{"compound": "cadmium zinc oxide (CdZn2O3)", "space_group": "#8", "system": "+1.5% uniaxial strain along [100]", "method": "DFT-PBE", "volume [Å³/atom]": 13.8}
{"compound": "BSbO4", "space_group": "I41/amd", "method": "DFT (LDA)", "remark": "without LO-TO splitting", "highest zone-center phonon [cm-1]": 979}
{"compound": "ordered MgS0.6Se0.4", "space_group": "#160", "method": "PET-MAD-S 1.6 (machine-learned potential)", "bulk modulus [GPa]": 53}
{"compound": "indium gallium aluminum arsenide (In2GaAlAs4)", "space_group": "#25", "system": "-2.4% biaxial strain in the (100) plane, other dimensions held", "method": "hybrid DFT (HSE06)", "calculated band gap [eV]": 1.36}
{"compound": "HfReS2Te2", "space_group": "Imm2", "system": "+2% biaxial strain in the (001) plane, other dimensions held", "method": "DFT-PBE", "density of states within about 0.4 eV of the Fermi level [states/eV per atom]": 0.490, "energy relative to the unstrained cell [meV/atom]": 6.793, "mean in-plane stress, positive in tension [GPa]": 2.062}
{"compound": "ordered Al0.5Ga1.5O3", "space_group": "#8", "system": "+0.75% biaxial strain in the (001) plane", "method": "GFN1-xTB (tight binding)", "energy relative to the unstrained cell [meV/atom]": 0.994, "mean in-plane stress, positive in tension [GPa]": 1.896}
{"compound": "ordered Ba0.5Sr0.5O", "space_group": "#166", "system": "-3.6% biaxial strain in the (11-20) plane", "method": "DFT-PBEsol", "lattice constant c [Å]": 17.85, "density [g/cm³]": 5.898, "mean distance to the nearest neighbour [Å]": 2.534, "shortest distance from Ba to its first shell of neighbours [Å]": 2.638, "longest distance from Ba to its first shell of neighbours [Å]": 2.707, "strain normal to the (11-20) plane [%]": 2.991}
{"compound": "ordered Sn0.125Si0.375Ge0.5", "space_group": "#215", "system": "+2% biaxial strain in the (001) plane", "method": "MACE-MPA-0 (machine-learned potential)", "lowest optical phonon at the zone centre (negative if imaginary) [cm⁻¹]": 78.98}
{"compound": "Fe2CrO4", "space_group": "Imma", "method": "PBE+U", "formation energy [eV/atom]": -1.92}
{"compound": "Cu3Au-type InLa3", "system": "+1% biaxial strain in the (110) plane", "method": "MACE-MPA-0 (machine-learned potential)", "energy relative to the unstrained cell [meV/atom]": 1.545, "mean in-plane stress, positive in tension [GPa]": 0.747}
{"compound": "ordered Ga0.5Al0.5Bi", "space_group": "#156", "system": "+2% biaxial strain in the (0001) plane", "method": "DFT-PBEsol", "volume [Å³/atom]": 32.8}
{"compound": "sodium lithium lutetium oxide (NaLiLu2O4)", "space_group": "#119", "method": "AM05", "hole mass (harmonic mean over directions) [m_e]": 0.852}
{"compound": "GeSi3", "space_group": "P3m1", "method": "DFT-PBE", "volume [Å³/atom]": 21.3}
{"compound": "paraelectric LiNbO3", "system": "at 10 GPa", "method": "DFT-PBEsol", "change in volume [%]": -5.524}
{"compound": "TiZrCN", "space_group": "P4/mmm", "system": "+3% uniaxial strain along [100]", "method": "DFT-PBEsol", "density of states within about 0.2 eV of the Fermi level [states/eV per atom]": 0.327, "mean Fermi velocity [10⁵ m/s]": 6.169, "energy relative to the unstrained cell [meV/atom]": 12.03, "uniaxial stress, positive in tension [GPa]": 11.58}
{"compound": "SnGe4SiN8", "space_group": "C2/m", "system": "+2.4% biaxial strain in the (010) plane", "method": "DFT-PBE", "lattice constant a [Å]": 10.48, "lattice constant b [Å]": 5.845, "lattice constant c [Å]": 6.096, "density [g/cm³]": 5.961, "mean distance to the nearest neighbour [Å]": 1.971, "shortest distance from Sn to its first shell of neighbours [Å]": 2.132}
{"compound": "Li2NbO6Sb", "space_group": "#148", "method": "CHGNet 0.3.0 (machine-learned potential)", "bulk modulus [GPa]": 129}
{"compound": "Ga2TeSe", "space_group": "P-3m1", "system": "-2% biaxial strain in the (0001) plane", "method": "HSE06@PBE", "calculated smallest direct gap [eV]": 1.447, "observed": "GaTe0.5Se0.5 (alloy, monoclinic, C2/m): band gap 1.8 eV (nanostructure, photoluminescence)"}
{"compound": "Pd4Se5SnTe5", "space_group": "#156", "method": "r2SCAN+rVV10", "volume [Å³/atom]": 23.2}
{"compound": "CdPb2ZnO4", "space_group": "P4mm", "system": "at 3 GPa", "method": "rev-vdW-DF2", "lattice constant a [Å]": 4.042, "lattice constant c [Å]": 15.42, "density [g/cm³]": 8.650, "mean distance to the nearest neighbour [Å]": 2.205, "mean distance from the Pb site to its 4 nearest neighbours [Å]": 2.343}
{"compound": "Fe-Pt-Ni compound Fe5Pt3Ni4", "space_group": "#6", "system": "+2.4% biaxial strain in the (001) plane", "method": "EAM (force field)", "volume [Å³/atom]": 11.9}
{"compound": "zirconium tantalum niobium nitride (ZrTaNbN3)", "space_group": "#44", "system": "+1% uniaxial strain along [100]", "method": "PET-OMat-S (machine-learned potential)", "volume [Å³/atom]": 11.4}
{"compound": "In3GaSe4", "space_group": "P3m1", "method": "PBE+D3", "remark": "doubtful: it includes the strain energy of another functional's geometry", "formation energy [eV/atom]": -0.53}
{"compound": "MnPt2CoB2", "space_group": "Cm", "method": "DFT-PBEsol", "volume [Å³/atom]": 10.6}